DFT results

PbSi2Ge3 [P3m1] by MS-B86bl => density of electronic states g(E) within roughly 0.4 eV on either side of the Fermi level 0.206 states/eV per atom
YAgSe2 (yttrium silver selenide) [P-3m1] by DFT-r2SCAN (remark: without LO-TO splitting) => maximum zone-center phonon frequency (no LO-TO splitting) 205 cm⁻¹
InGaAl4N3P3 [Cm] by PET-MAD-S 1.6 (machine-learned potential) => B_0 119 GPa
FrInTe2 (francium indium telluride) [P63/mmc] by DFT-r2SCAN => E_f -0.73 eV atom⁻¹
CaZnAsN [P4/nmm] by DFT-HSE06 (remark: without LO-TO splitting) => maximum zone-center phonon frequency (no LO-TO splitting) 774 cm⁻¹
HfCoNiSi3 (hafnium cobalt nickel silicide) [R3m] by DFT-HSE06 => volume per atom 14.4 Å³/atom
B4P3Sb [Amm2], +1.5% axial strain in the [001] direction by PET-MAD-S 1.6 (machine-learned potential) => volume per atom 13.2 Å³/atom
NiSi2 [Fm-3m] by MS-PBEl => density of electronic states g(E) within roughly 0.2 eV on either side of the Fermi level 0.292 states/eV per atom, average Fermi velocity 6.462 10⁵ m/s, free-carrier plasma energy averaged over all directions 5.479 eV, product of resistivity and electron mean free path, averaged over directions 13.14 10⁻¹⁶ Ω m²; vs observed: plasma energy 4.6 eV
ordered YIn0.5Ga0.5 [Amm2] by DFT-PBEsol => bulk resistivity at room temperature 43.9 micro-ohm cm
MgCuZn2 intermetallic [P4/mmm] by DFT-PBEsol => volume per atom 14.6 Å³/atom
Pb4MgS5 (lead magnesium sulfide) [R-3m] by MACE-MPA-0 (machine-learned potential) => lowest optical-branch frequency at the BZ center (negative for an imaginary mode) 27.05 cm⁻¹
SrHgF4 (strontium mercury fluoride) [P4/mmm], lattice fixed to that of CaHgF4 by AK13 => strong-absorption onset (α = 10 μm⁻¹) 5.257 eV, reflectance at 589 nm 4.953 %, n at 589 nm 1.573, imaginary refractive index (589 nm) 0.000, n at 193 nm 1.710, imaginary refractive index (193 nm) 0.347
ordered K2Si0.5Ge0.5As2 [I222] by DFT-PBEsol (remark: doubtful) => static dielectric constant ε_0 11.8
wurtzite MgSe [P63mc], -3% (10-10) biaxial strain by MN12-SX => calculated direct gap E_g,dir 3.716 eV; vs observed: unstrained MgSe (zincblende, F-43m): band gap 4.0 eV
Cu2CdSiSTe2Se [Cm], sheared by +2.4% between the [100] and [010] axes by DFT-HSE06 (remark: without LO-TO splitting) => maximum zone-center phonon frequency (no LO-TO splitting) 455 cm⁻¹
D022 VPd3 [I4/mmm], +1% (001) biaxial strain by LDA (VWN) => net magnetization 0.02 Bohr magnetons per atom
Sr2CaPt3Si6 [C2/m] by DFT-PBEsol => lowest optical-branch frequency at the BZ center (negative for an imaginary mode) 53.41 cm⁻¹
Sc2RuIr intermetallic [P4/mmm] by DFT-r2SCAN (remark: doubtful) => density of electronic states g(E) within roughly 0.2 eV on either side of the Fermi level 0.431 states/eV per atom, average Fermi velocity 6.556 10⁵ m/s
A15 Ta3Sn, -0.5% axial strain in the [111] direction by DFT-HSE06 => calculated energy gap 0.00 eV; vs observed: unstrained Ta3Sn (A15, Pm-3n): band gap 0 eV (a metal, no gap)
zincblende ZnS [F-43m], +1% axial strain in the [110] direction by Stillinger-Weber (force field) => volume per atom 19.8 Å³/atom; vs observed: unstrained ZnS (F-43m): volume 20.51 Å³/atom (diffraction)
Cd2ScGe (cadmium scandium germanide) [P4/mmm] by DFT-PBEsol (remark: doubtful) => ρ_ab (phonon-limited, 300 K) 10.64 micro-ohm cm, c-axis resistivity due to electron-phonon scattering at 300 K 14.48 micro-ohm cm, λ_e-ph 0.308, electron mean free path λ (300 K) 11.90 nm
CsAuS2 [P4/mbm] by vdW-DF => calculated energy gap 1.07 eV
ZnCd2S3 [P-3m1] by DFT-r2SCAN (remark: without LO-TO splitting) => maximum zone-center phonon frequency (no LO-TO splitting) 290 cm⁻¹
ordered Mg2Sn0.5Ge0.5O4 [F-43m] by rigid-ion Morse (force field) => volume per atom 11.0 Å³/atom